| Crystal | Symmetry | Case | Functional | Remark | Result | expt. |
|---|---|---|---|---|---|---|
| Li2ClBr | P4/mmm | (110) surface, 5.3 Å film | HSE06@PBE | - | VBM depth below vacuum 7.88 eV | - |
| cubic zirconium oxide sulfide | - | S-site N, 1 out of 8 | WC | - | total magnetization of the cell 1 μ_B; largest on-site spin moment 0.572 μ_B | - |
| ZrVC2 | R-3m, rhombohedral | (11-20) facet, 6.2 Å thick | DFT (r2SCAN) | - | surface energy σ 2.80 J/m2 | - |
| TaWSi4 | Cmmm, orthorhombic | neutral Si-on-W antisite defect, relative to the pure elements, supercell of 36 atoms | DFT (PBE) | doubtful: it includes the strain energy of another functional's geometry | energy of formation 3.85 eV | - |
| tungsten hemiboride | I4/mcm, tetragonal | B-site C, C doping level: 12.5% | DFT (PBEsol) | - | density of states within about 0.4 eV of the Fermi energy 0.550 states/eV per atom | - |
| Hf2CuAl3 | R-3m, rhombohedral | - | DFT (PBE) | - | density of states within about 0.4 eV of the Fermi energy 0.681 states/eV per atom | - |
| LiPd2Sn | Fm-3m, cubic | - | DFT (PBE) | - | lattice parameter a 6.352 Å; calculated density 8.774 g/cm^3; average nearest-neighbor distance 2.750 Å; minimum nearest-neighbour distance 2.750 Å | a = 6.264 Å (Heusler L21, 300 K, powder XRD) |
| MnHg2S3 | I-4m2, tetragonal | Hg-site Bi, 1 out of 8 | AM05 | doubtful | total magnetization of the cell 0.035 μ_B; largest on-site spin moment 4.137 μ_B | - |
| WMoN2 | P3m1 | neutral Mo vacancy (site 1 of 2), 32-atom cell | DFT-LDA | - | mean radial shift ⟨Δr⟩ of the defect's first neighbours (negative if inward) 0.020 Å; maximum displacement of a host atom from its unrelaxed position 0.164 Å | - |
| Be2YNbSi2 | P-3m1 | neutral Be-on-Si antisite, 24-atom cell, from the pure elements | RPBE | doubtful: it includes the strain energy of another functional's geometry | energy of formation 0.97 eV | - |
| TiVC2 | P4/mmm | (110) surface, 6.3 Å film | DFT (PBEsol) | - | vacuum work function 3.95 eV | - |
| hafnium zirconate | I41/a, tetragonal | (110) facet, 5.4 Å thick | DFT (PBEsol) | - | VBM depth below vacuum 5.31 eV | - |
| GeSiO4 | Cmmm, orthorhombic | (010) facet, 15.3 Å thick | PBE+D3(BJ) | - | VBM depth below vacuum 7.65 eV | - |
| Si2GeSn | R3m, rhombohedral | (11-20) facet, film thickness: 6.1 Å, termination: H | DFT (PBEsol) | - | calculated minimum vertical band gap 1.411 eV | - |
| chalcopyrite Ga2PAs | I-42d, tetragonal | (110) facet, 5.9 Å thick | DFT (PBEsol) | - | CBM depth below vacuum 4.97 eV | - |
| La2In9Ga3 | Cm, monoclinic | - | DFT-LDA | doubtful: it includes the strain energy of another functional's geometry | formation energy from the elements -0.32 eV per atom | - |
| Ge3Si | R3m, rhombohedral | (11-20) facet, film thickness: 7.9 Å, termination: H | HSE06@PBE | - | VBM depth below vacuum 4.81 eV | - |
| rock-salt TaC | Fm-3m | (110) surface, 11.0 Å film | DFT (PBEsol) | - | vacuum work function 4.16 eV | TaC (Fm-3m): work function = 3.8 eV |
| MgCd2ZnS4 | Pm | neutral Cd-on-Zn antisite, 32-atom cell | HSE06@PBE | - | calculated widest gap in the density of states around EF 2.673 eV; calculated E_LUMO − E_HOMO 2.673 eV | - |
| LiC | Immm | (010) surface, 7.2 Å film | PET-MAD-S 1.6 (machine-learned potential) | - | surface energy σ 0.97 J/m2 | - |
| CoNbO4 | C2/m | (100) surface, 17.3 Å film | PET-MAD-S 1.6 (machine-learned potential) | doubtful: the cells may differ in a second way, such as a distortion that only some of them made, so their differences needn't come from the stated change | surface energy σ 1.43 J/m2 | - |
| potassium aluminium tetrafluoride | I-4m2, tetragonal | (100) facet, 7.3 Å thick | DFT (PBE) | doubtful | minimum nearest-neighbour distance 1.690 Å | - |
| cubic sodium monosulfide | - | (111) facet, 3.8 Å thick | DFT (PBE) | - | CBM depth below vacuum 1.66 eV | - |
| TiO | P-62m | (10-10) surface, 16.0 Å film | DFT-LDA | - | density of states within about 0.2 eV of the Fermi energy 0.476 states/eV per atom | - |
| titanium orthosilicate | Cmmm, orthorhombic | Ti-site Ta, 1 out of 4 | DFT-LDA | - | substitutional energy 0.82 eV | - |
| TaW | Imma, orthorhombic | (010) facet, 9.1 Å thick | DFT-LDA | - | vacuum work function 4.95 eV | - |
| gallium monoarsenide | P3m1, trigonal | neutral Cu in an interstitial position, Ga-rich environment, 36 atoms per supercell | MACE-MPA-0 (machine-learned potential) | - | energy of formation 1.25 eV | - |
| caesium hexafluoroantimonate | R-3, rhombohedral | (11-20) facet, 4.1 Å thick | HSE06@PBE | - | VBM depth below vacuum 11.16 eV | - |
| KSn4P3O12 | R3c, rhombohedral | - | DFT (r2SCAN) | - | lattice parameter a 9.796 Å; cell length c 24.53 Å; calculated density 3.904 g/cm^3; average nearest-neighbor distance 1.716 Å; average distance d_avg from K to the 12 nearest atoms 2.915 Å | a = 9.712, c = 24.363 Å (X-ray diffraction), density = 3.999 g/cm³ (X-ray density, X-ray diffraction) |
| HfSTe | P3m1 | neutral Hf vacancy, 27-atom cell | PBE+D3(BJ) | - | mean radial shift ⟨Δr⟩ of the defect's first neighbours (negative if inward) 0.093 Å; maximum displacement of a host atom from its unrelaxed position 0.102 Å | - |
| hexagonal gallium monophosphide | - | (10-10) facet, 13.5 Å thick | PET-OMAD-S (machine-learned potential) | - | surface energy σ 0.76 J/m2 | GaP (zinc-blende, F-43m): surface energy = 1.9 J/m² ((110) face) |
| PbCdSeTe | R3m, rhombohedral | neutral Te-on-Cd antisite defect, simulation box of 28 atoms | DFT (r2SCAN) | - | mean radial shift ⟨Δr⟩ of the defect's first neighbours (negative if inward) 0.113 Å; maximum displacement of a host atom from its unrelaxed position 0.152 Å | - |